Computed values

With PBEsol, we obtain for Zn2SSe (space group Cm, no. 8) (biaxially strained by -1% in the (100) plane) a hole mass (harmonic mean over directions) of 0.287 m_e, an energy relative to the unstrained cell of 1.900 meV/atom and a mean in-plane stress, positive in tension of -1.485 GPa.
Calculations on Mo2TaNbO8 (space group Cmm2, no. 35) with PBEsol yield a computed band gap of 0.00 eV.
Calculations on Zn4HfSiO8 (space group I-4, no. 82) with PBE yield a computed smallest direct gap of 2.579 eV.
With LDA, we obtain for SnGe3 (space group R3m, no. 160) (ε_[11-20] = -1.5%, uniaxial) a volume of 24.4 Å³/atom.
Calculations on InP3 (space group R-3m) with r2SCAN yield an energy of formation of -0.14 eV/atom.
With PBE, we obtain for cubic ZrO2 a mean electron mass of 0.82 m_e.
Calculations on wurtzite SiGe (space group P63mc, no. 186) ((10-10) in-plane biaxial strain of +2.4%, no out-of-plane cell relaxation) with PBE yield a lowest optical phonon at the zone centre (negative if imaginary) of 76.38 cm⁻¹.
With PBE, we obtain for Ba2CuS3 (space group P-6, no. 174) (remark: doubtful: the average over energy may be far from the value at the Fermi level itself, and can even change the other way) a density of states within about 0.2 eV of the Fermi level of 0.664 states/eV per atom and a spin polarisation near the Fermi level of -39.45 %.
Calculations on Gd2SbO2 (space group I4/mmm, no. 139) with MACE-MPA-0 (machine-learned potential) yield an energy of formation of -2.77 eV/atom.
Experiment gives LiCl (Fm-3m) a shear modulus of 19.26 GPa (rock salt, 295 K, Hill average of measured single-crystal constants, ultrasonic pulse), a Young's modulus of 47.97 GPa (NaCl structure, polycrystal, 298 K, Voigt-Reuss-Hill average of single-crystal constants, from single-crystal elastic constants), a C11 of 49.4 GPa (rock-salt, single crystal, 298 K), a C12 of 23.1 GPa (single crystal, 300 K) and a C44 of 24.9 GPa (rock salt, single crystal). With PBE+D3, we obtain for rock-salt LiCl (space group Fm-3m) a shear modulus (Hill average) of 24.77 GPa, a Young's modulus (Hill average) of 59.88 GPa, an elastic constant C11 of 62.17 GPa, an elastic constant C12 of 20.32 GPa and an elastic constant C44 of 27.72 GPa.
Calculations on TiNbN2 (space group P4/mmm, no. 123) (biaxially strained by +0.75% in the (001) plane) with PBEsol yield a density of states within about 0.2 eV of the Fermi level of 0.470 states/eV per atom, a mean Fermi velocity of 7.765 10⁵ m/s, an energy relative to the unstrained cell of 2.373 meV/atom and a mean in-plane stress, positive in tension of 5.393 GPa.
With PBE, we obtain for orthorhombic NiGe (space group Pnma) (+1.6% biaxial strain in the (001) plane) a computed band gap of 0.00 eV.
Measurements on CaF2 (Fm-3m) find a smallest direct gap of 11.7 eV (fluorite, single crystal, Γ15-Γ1 interband transition, above exciton peak, reflection spectra). Calculations on cubic CaF2 with HSE03 yield a computed smallest direct gap of 9.504 eV.
Calculations on CsRbLu2Se4 (space group P-1, no. 2) (C2/m ordering) with PBE yield a lattice constant a of 4.179 Å, a lattice constant b of 7.240 Å, a lattice constant c of 8.524 Å, a density of 5.935 g/cm³ and a mean distance to the nearest neighbour of 3.011 Å.
Calculations on SnGe2Se3 (space group Cm) (-1.6% biaxial strain in the (001) plane) with PBE yield an energy relative to the unstrained cell of 2.632 meV/atom and a mean in-plane stress, positive in tension of -0.986 GPa.
With PBE, we obtain for HfRe (space group P-6m2, no. 187) a density of 16.58 g/cm³, a mean distance to the nearest neighbour of 2.793 Å, a lattice constant a of 3.156 Å, a lattice constant c of 4.234 Å and a mean distance from the Re site to its 12 nearest neighbours of 2.975 Å.
Calculations on alpha-quartz SiO2 (biaxially strained by -2.4% in the (0001) plane) with Tersoff (force field) yield an energy relative to the unstrained cell of 5.376 meV/atom and a mean in-plane stress, positive in tension of -2.616 GPa.
Calculations on Li2MgPbGe2 (space group R3m, no. 160) with PET-OMat-S (machine-learned potential) yield a shear modulus (Hill average) of 20.44 GPa, a Young's modulus (Hill average) of 51.84 GPa, an elastic constant C11 of 68.05 GPa, an elastic constant C12 of 25.11 GPa, an elastic constant C13 of 21.68 GPa and an elastic constant C33 of 62.55 GPa.
In experiments on unstrained GeTe (Fm-3m), the volume is 27.16 Å³/atom (diffraction). Calculations on α-GeTe (space group R3m, no. 160) (ε_[0001] = +1.2%, uniaxial) with PBEsol yield a volume of 26.4 Å³/atom.
Calculations on MnCo (space group Pm-3m, no. 221) (biaxially strained by -1.5% in the (111) plane) with LDA yield a density of states within about 0.2 eV of the Fermi level of 1.052 states/eV per atom, a mean Fermi velocity of 2.673 10⁵ m/s, a spin polarisation near the Fermi level of 76.99 %, a largest spin moment on one atom of 2.479 μB, an energy relative to the unstrained cell of 7.719 meV/atom and a mean in-plane stress, positive in tension of -7.781 GPa.
With PBE, we obtain for a sheet of Fe2AsI a density of states within about 0.2 eV of the Fermi level of 0.597 states/eV per atom, a spin polarisation near the Fermi level of -8.25 % and a largest spin moment on one atom of 2.490 μB.
Calculations on GeBi4Te7 (space group P-3m1, no. 164) (biaxially strained by +2% in the (0001) plane) with rev-vdW-DF2 (remark: doubtful: the gap is so narrow that the bands may be inverted) yield a hole mass (harmonic mean over directions) of 0.080 m_e.
With r2SCAN, we obtain for TaNbC2 (space group P-6, no. 174) a volume of 12.2 Å³/atom.
Calculations on Li7TaO6 (space group R3, no. 146) with LAK yield a computed band gap of 5.28 eV.
With PBE, we obtain for ScIn3O6 (space group Cm, no. 8) (remark: doubtful: it includes the strain energy of another functional's geometry) an energy of formation of -1.96 eV/atom.
With PBEsol, we obtain for TiSiO4 (space group Cmmm, no. 65) (ε_[001] = +4.5%, uniaxial) an energy relative to the unstrained cell of 22.99 meV/atom and a uniaxial stress, positive in tension of 17.56 GPa.
Calculations on Fe2Pt3Ni3 (space group P4mm, no. 99) (ε_[001] = -1%, uniaxial) with PBE yield a density of states within about 0.2 eV of the Fermi level of 0.903 states/eV per atom, a spin polarisation near the Fermi level of -57.66 % and a largest spin moment on one atom of 3.030 μB.
Calculations on Rh3Si2 (space group P-3m1, no. 164) with PBEsol (remark: without LO-TO splitting) yield a top optical phonon of 370 cm-1.
Calculations on Sr2HfZrO6 (space group P4/mmm, no. 123) with PBEsol (remark: doubtful) yield a hole mass (harmonic mean over directions) of 1.239 m_e.
With PBE, we obtain for NiCu4Al2 (space group R3m, no. 160) ((0001) in-plane biaxial strain of +2.25%, no out-of-plane cell relaxation) a mean distance to the nearest neighbour of 2.562 Å, a shortest distance from Ni to its first shell of neighbours of 2.472 Å and a longest distance from Ni to its first shell of neighbours of 2.743 Å.
With r2SCAN, we obtain for CsBiF4 (space group R-3m, no. 166) (pressurized to 6 GPa) a hole mass (harmonic mean over directions) of 1.697 m_e.
With SevenNet-0 (machine-learned potential), we obtain for ScLuAl2S6 (space group P21/c, no. 14) a bulk modulus of 70 GPa.